Computed values

Formula & Space group & Case & Functional & Remark & Result & experiment \\
\hline
VZrPt2S8 & P3m1 & at 1 GPa & LDA & - & net magnetic moment μ 0.09 μB/atom & - \\
B20 CrSi & - & - & r²SCAN & - & average volume per atom 11.8 Å3/atom & volume = 12.33 Å³/atom (diffraction) \\
La$_5$Nb$_2$O$_{12}$ & C2/m & - & HSE06 & - & calculated E$_g$ 0.00 eV & - \\
TaNi$_7$ & P-6m2 & - & HSE06 & doubtful: a missing or small moment may come from starting with too little spin, or none; without LO-TO splitting & highest phonon wavenumber at q = 0 (without LO–TO splitting) 291 cm^-1 & - \\
Cr$_4$Zn$_2$CP & P-3m1 & - & BLYP & doubtful & net magnetic moment μ 0.02 μB/atom & - \\
SrCa$_2$N$_2$ & P-3m1 & - & vdW-DF3-opt2 & - & G$_{VRH}$ 31.12 GPa; aggregate Young's modulus Y (VRH) 81.12 GPa; C$_{11}$ 125.8 GPa; C$_{12}$ 52.96 GPa; C$_{13}$ 51.84 GPa & - \\
C$_3$H$_6$N$_8$ & P-1 & under an applied pressure of 1 GPa & PET-OMAD-S+D3(BJ) (machine-learned potential) & without LO-TO splitting & highest phonon wavenumber at q = 0 (without LO–TO splitting) 3344 cm^-1 & - \\
VNi$_7$ & I4/mmm & - & SevenNet-l3i5 (machine-learned potential) & - & G$_{VRH}$ 71.45 GPa; aggregate Young's modulus Y (VRH) 192.2 GPa; C$_{11}$ 269.6 GPa; C$_{12}$ 170.2 GPa; C$_{13}$ 179.3 GPa; C$_{33}$ 261.3 GPa & - \\
K$_2$IrBr$_5$ & P4/mmm & - & r²SCAN & doubtful: the cells may be in different spin or electronic states, so their differences needn't come from the stated change & D(E) averaged from about 0.2 eV below to about 0.2 eV above E$_F$ 0.554 states/eV per atom & - \\
CaO$_{8}$P$_{2}$Ti & C2/m & biaxially strained by +1.2% in the (100) plane & HSE06 & - & calculated E$_g$ (direct) 4.073 eV; median energy of optical transitions 11.48 eV & - \\
LiAgC$_2$ & P-6m2 & - & GGA-PBEsol & - & reciprocal of the direction-averaged inverse hole effective mass 1.294 m0 & - \\
MgLaNi2P2 & P-3m1 & - & r²SCAN & - & average volume per atom 16.0 Å3/atom & - \\
TaIr & Pm-3m & - & r²SCAN & - & ρ$_{calc}$ 18.97 g cm⁻³; ⟨d$_{NN}$⟩ 2.768 Å; unit cell dimension a 3.196 Å; average nearest-neighbor distance at the 8-coordinate Ir site 2.768 Å & - \\
Y$_2$Ru$_3$Cu & R-3m & +3.6% equibiaxial strain in (0001) & GGA-PBEsol & - & average volume per atom 17.5 Å3/atom & - \\
SiPtGe & Pnma & - & r²SCAN & - & average volume per atom 17.8 Å3/atom & - \\
Sb$_2$AsTe & C2/m & - & LDA & - & D(E) averaged from about 0.4 eV below to about 0.4 eV above E$_F$ 0.587 states/eV per atom & - \\
SnPtS4 & P2/m & - & rVV10 & - & reciprocal of the direction-averaged inverse hole effective mass 0.490 m0; G$_{VRH}$ 26.98 GPa; aggregate Young's modulus Y (VRH) 67.36 GPa; ν (Hill average) 0.248 & - \\
BaMgAu & P-62m & uniaxial [11-20] strain of +3% & SevenNet-0 (machine-learned potential) & doubtful: it relaxed to a cell whose proportions differ from the given one's by over 8% & strain energy E$_s$ 0.617 meV per atom; σ (uniaxial, tension positive) 0.041 GPa & - \\
SrRu$_2$Ge$_2$ & I4/mmm & - & r²SCAN & - & enthalpy of formation -0.55 eV/atom & - \\
LiSr$_2$AgO$_4$ & P4/mmm & - & vdW-DF-C09 & - & C$_{33}$ 170.3 GPa; C$_{44}$ 44.32 GPa; ν (Hill average) 0.259; polycrystalline longitudinal sound velocity 5.652 km s⁻¹; v$_t$ (polycrystal) 3.225 km s⁻¹; Debye temperature derived from elastic moduli 445.0 K & - \\
RbYbSe$_2$ & R-3m & - & OFR2 & - & average volume per atom 28.6 Å3/atom & - \\
MgZn$_5$S$_4$Te$_2$ & R3 & - & vdW-DF-cx & - & enthalpy of formation -0.83 eV/atom & - \\
BaLaNSe & Pca2$_1$ & - & AM05 & - & electron band mass 0.41 m0 & - \\
Rb$_2$KRuF$_6$ & Fm-3m & - & HSE06 & - & largest local magnetic moment (spin contribution) 0.871 μB & - \\
CsKH$_2$I$_4$ & I422 & - & WC & - & reciprocal of the direction-averaged inverse hole effective mass 0.916 m0 & - \\
NbVS$_2$Se$_2$ & P-3m1 & - & rVV10 & - & net magnetic moment μ 0.14 μB/atom & - \\
Sc$_2$FeAl$_4$Ga$_2$ & I4/mmm & - & GGA-PBEsol & - & wavenumber of the lowest-lying optical phonon at the Brillouin zone centre (negative if imaginary) 83.64 cm^-1 & - \\
Hf$_2$Ge$_2$TiO$_{10}$ & R3m & - & CHGNet 0.3.0 (machine-learned potential) & - & average volume per atom 10.1 Å3/atom & - \\
HfFeRhAl & F-43m & - & GGA-PBEsol & without LO-TO splitting & highest phonon wavenumber at q = 0 (without LO–TO splitting) 298 cm^-1 & - \\
SSeTeZn$_{3}$ & Imm2 & uniaxially strained by +3% along [010] & HSE06@PBE & - & calculated E$_g$ (direct) 1.890 eV & - \\
CsRbK$_2$Sr$_4$Bi$_4$ & I4mm & -1.6% equibiaxial strain in (001) & GGA-PBEsol & doubtful & reciprocal of the direction-averaged inverse hole effective mass 0.876 m0 & - \\
Ti$_2$Co & I4/mmm & - & HSE06 & - & net magnetic moment μ 0.17 μB/atom & - \\